At the HSE level, Cu3VTe2Se2 (space group Cmm2) shows a computed minimum direct energy gap of 1.56 eV.
At the HSEsol level, KAu3S2 (space group P-3m1) shows a computed minimum direct energy gap of 2.54 eV, a computed band gap with SOC of 1.83 eV, a D_calc of 7.20 g/cc and a formation energy ΔE_cp relative to the most competing phases of 1 meV per atom.
According to r2SCANh, Ba1 Li1 P7 (space group P213) has a computed minimum direct energy gap of 3.11 eV, a D_calc of 2.52 g/cc and a formation energy ΔE_cp relative to the most competing phases of 34 meV per atom.
According to HSE, Cs2 F5 Tl1 (space group C2/m) has a computed minimum direct energy gap of 5.27 eV.
At the HSE level, Ca1 Se2 Zr1 (space group P63/mmc) shows a computed minimum direct energy gap of 0.75 eV and a D_calc of 5.42 g/cc.
At the HSE level, RuSi2P4 (space group Cm) shows a computed minimum direct energy gap of 2.03 eV.
According to r2SCAN+rVV10, B1 I1 N2 Sr2 (space group P63/mmc) has a computed minimum direct energy gap of 3.08 eV.
At the HSE level, As2 Cd1 Rb4 (space group R-3m) shows a computed minimum direct energy gap of 1.30 eV.
At the HSE level, F6 Lu1 Na1 Tl2 (space group C2/m) shows a computed minimum direct energy gap of 5.64 eV, a D_calc of 6.85 g/cc and a formation energy ΔE_cp relative to the most competing phases of -8 meV per atom.
Experiment gives BaTa2V2O11 (R-3m) a band gap of 2.36 eV (powder, UV-vis diffuse reflectance). According to HSE, BaTa2V2O11 (space group R-3m) has a computed minimum direct energy gap of 4.11 eV.
As measured, I6 Pb5 S2 (C2/m) has a band gap of 1.73 eV (diffuse reflectance). At the GGA-PBE level, I6 Pb5 S2 (space group C2/m) shows a computed minimum direct energy gap of 1.89 eV.
At the HSE level, Ag2 Ca3 P4 Zn2 (space group P-3m1) shows a computed minimum direct energy gap of 0.08 eV.